WC gives InN8ScY6 (No. 10) a mh* (harmonic average over directions) of 0.430 m0. GGA-PBE gives a 2D sheet of Sc2Te3 a calculated minimum direct energy gap of 1.018 eV. PET-OMat-S (machine-learned potential) predicts that In6PNAs4 (Pmm2) has a cell volume per atom of 26.4 Å3/atom. SCAN gives glaserite-type K3NaO8Se2 (+3% uniaxial deformation along [1-100], cell otherwise fixed) a conduction-band effective mass of 0.56 m0. GGA-PBEsol gives Cs3AuTe (P63/mmc) a conduction-band effective mass of 0.58 m0. GGA-PBEsol predicts that a sheet of WCrO6 has an average nearest-neighbor distance ⟨dNN⟩ of 1.718 Å, an out-of-plane distance between the outermost atoms of 6.084 Å, a unit-cell parameter a of 3.581 Å, a b of 3.837 Å and a ⟨dNN⟩ (Cr site, 5-fold coordination) of 1.834 Å. DFT-LDA gives AsAuSi (No. 216) (at the lattice parameters of NiSiAs) a lowest zone-center optical phonon frequency (negative if imaginary) of 246.5 cm-1. GGA-PBE predicts that BiHf2Pb2Sr2 (No. 9) (shear strain of +4.5% between the [001] and [010] directions) has a density of states N(E) averaged over approximately EF ± 0.4 eV of 0.729 states/eV per atom, an E(ε) − E(0) of 2.353 meV/atom and a shear component of the stress tensor of 0.553 GPa. PBE+D3(BJ) predicts that Na2AgSn (P63/mmc) (+1.5% uniaxial strain along [0001]) (remark: doubtful: the cell isn't fully relaxed) has a cell volume per atom of 25.6 Å3/atom. GGA-PBEsol gives Co8TaTi3 (No. 160) a density ρ of 9.334 g/cc, an average nearest-neighbor distance ⟨dNN⟩ of 2.439 Å, a unit-cell parameter a of 4.644 Å, a unit-cell parameter c of 22.75 Å and a ⟨dNN⟩ (Ta site, 16-fold coordination) of 2.760 Å. r²SCAN gives Cl4PtRb2 (No. 123) (at the lattice parameters of Cs2PtCl4) (remark: without LO-TO splitting) a highest phonon wavenumber at q = 0 (without LO–TO splitting) of 321 cm-1. GGA-PBE gives CoMo2Ni (No. 10) (at the lattice parameters of Fe2CoNi) a density of states N(E) averaged over approximately EF ± 0.2 eV of 1.074 states/eV per atom and a Fermi velocity averaged over the Fermi surface of 3.009 10⁵ m/s. Experiment gives Ge3N4 (Fd-3m) a highest zone-centre phonon of 856 cm⁻¹ (powder, Raman spectroscopy). GGA-PBE gives beta-Ge3N4 (No. 176) (remark: without LO-TO splitting) a highest phonon wavenumber at q = 0 (without LO–TO splitting) of 856 cm-1. GGA-PBEsol predicts that AgIn (P2/m) has a density of states N(E) averaged over approximately EF ± 0.4 eV of 0.326 states/eV per atom. rVV10 predicts that BN (No. 194) (+3.6% equibiaxial strain in (0001), other strain components zero) (remark: doubtful) has a mh* (harmonic average over directions) of 1.239 m0. revPBE predicts that CNdRh3 (No. 221) ((001) in-plane biaxial strain of -1.5%) has a cell volume per atom of 15.1 Å3/atom.